Computed values

orthorhombic cesium zinc oxide (Cs₂ZnO₂) [Ibam] was studied in SevenNet-0 (machine-learned potential), where its volume equals 23.6 Å³/atom.
Within PET-OMAD-S (machine-learned potential), monoclinic ordered In₀.₅Ga₀.₂₅Al₀.₂₅Sb₀.₂₅P₀.₇₅ [Pm] is found to have a shear modulus (Hill average) of 30.61 GPa, a Young's modulus (Hill average) of 79.20 GPa, a highest zone-centre vibration of the computed cell of 395.2 cm⁻¹, an energy of mixing from Ga3AlSbP3 and In3AlSbP3 in the Pm structure of -19.40 meV/atom, a Poisson's ratio (Hill average) of 0.294 and a Vickers hardness (empirical estimate) of 4.622 GPa.
Within DFT-LDA, W3Rh2Pt [P3m1] is found to have a density of states within about 0.2 eV of the Fermi level of 0.907 states/eV per atom.
Within PET-OMAD-S (machine-learned potential), monoclinic SnCSi₆ [Cm] is found to have a formation energy of 0.25 eV/atom.
Within BLYP, tetragonal lead cadmium telluride (Pb₄CdTe₅) [I4/mmm] is found to have a formation energy of -0.43 eV/atom.
monoclinic cesium silver gold chloride (Cs₃Ag₂AuCl₆) [C2/m] was studied in DFT-LDA, where its electron effective mass equals 0.62 m_e.
monoclinic In₂Al₂N₃P [Cm] (+1.5% strain applied along the [001] axis) was studied in DFT (PBEsol), where its energy relative to the unstrained cell equals 1.620 meV/atom and its uniaxial stress, positive in tension equals 2.322 GPa.
SrMg2N2 [P-3m1] (+1.5% uniaxial strain along [1-100]) was studied in PBEsol on HSE06 bands with spin–orbit coupling, where its electron mobility at 300 K (mean over directions) equals 317.5 cm²/(V s), its electron mobility at 300 K (along the stress) equals 295.1 cm²/(V s) and its electron mobility at 300 K (across the stress, on average) equals 328.7 cm²/(V s).
orthorhombic WRu₂Cu intermetallic [Pmmm] was studied in SOGGA11, where its formation energy equals 0.09 eV/atom.
Within PET-OMat-S (machine-learned potential), cubic MgZrIrIn intermetallic [F4̄3m] (-1.5% (001) biaxial strain) (remark: without LO-TO splitting) is found to have a highest zone-center phonon of 288 cm-1.
Within DFT (r2SCAN), triclinic cesium cadmium zirconium sulfide (Cs₂Cd₃Zr₂S₈) [P1̄] is found to have a lowest optical phonon at the zone centre (negative if imaginary) of 19.06 cm⁻¹, a mean electronic relative permittivity of 4.462 and a long-wavelength refractive index (mean over directions) of 2.112.
orthorhombic ordered Cs₀.₂₅Rb₀.₇₅Br₀.₇₅I₀.₂₅ [Amm2] was studied in r2SCAN+D3(BJ)-ATM (remark: doubtful: it includes the strain energy of another functional's geometry), where its formation energy equals -2.08 eV/atom.
Within DFT (PBEsol), monoclinic Sr₂SbSnP [P2₁/m] is found to have a bulk modulus of 34 GPa.
Within hybrid DFT (HSE06), monoclinic ordered CsAuZnTe₁.₅Se₀.₅ [Cm] is found to have a mean distance from Se to its 3 nearest neighbours of 2.484 Å and a mean distance from Te to its 3 nearest neighbours of 2.667 Å.
9R-barium ruthenate was studied in DFT (PBEsol), where its volume equals 13.4 Å³/atom. When it is measured, the volume is 13.78 Å³/atom (diffraction).
Within DFT-LDA, Mo3Ir [Pm-3n] (-1% uniaxial strain along [111]) is found to have a theoretical band gap of 0.00 eV. In experiments on unstrained Mo3Ir (Pm-3n), the band gap is 0 eV (a metal, no gap).
Within PET-MAD-S 1.6 (machine-learned potential), hexagonal Ti₆ZnSn₂ intermetallic [P6̄2m] (remark: doubtful: it relaxed to a cell whose proportions differ from the given one's by over 8%) is found to have an elastic constant C44 of 81.08 GPa, a Poisson's ratio (Hill average) of 0.348, a longitudinal speed of sound in a polycrystal of 5.009 km/s, a transverse speed of sound in a polycrystal of 2.418 km/s and an elastic Debye temperature of 309.2 K.
trigonal hafnium chromium carbide (HfCrC) [P3m1] was studied in AM05, where its density of states within about 0.2 eV of the Fermi level equals 0.950 states/eV per atom, its mean Fermi velocity equals 1.981 10⁵ m/s, its spin polarisation near the Fermi level equals -19.74 % and its largest spin moment on one atom equals 0.626 μB.
K3LaY2Te6 [C2/m] was studied in DFT (PBEsol), where its transverse speed of sound in a polycrystal equals 1.911 km/s, its elastic Debye temperature equals 192.4 K and its hole mass (harmonic mean over directions) equals 0.362 m_e.
Within DFT (PBEsol), TeO3 [R-3c] (-2% biaxial strain in the (0001) plane) (remark: without LO-TO splitting) is found to have a highest zone-center phonon of 801 cm-1.
Within SevenNet-l3i5 (machine-learned potential), trigonal molybdenum silicide (Mo₂Si) [P3̄m1] is found to have a formation energy of -0.20 eV/atom.
Within hybrid DFT (HSE06), linzhiite (iron disilicide) (+2% strain applied along the [001] axis) is found to have a volume of 12.2 Å³/atom. In experiments on unstrained FeSi2 (P4/mmm), the volume is 12.88 Å³/atom (diffraction).
trigonal Hf₂SiS₆ [P3̄1m] was studied in r2SCAN+D3(BJ), where its mean lattice thermal conductivity at 300 K equals 5.880 W/(m K), its lattice thermal conductivity across the c axis at 300 K equals 7.936 W/(m K) and its mean lattice thermal conductivity at 300 K with a single isotope of each element equals 5.899 W/(m K).
Within DFT-LDA, TaNi6In [P4/mmm] is found to have a formation energy of -0.31 eV/atom.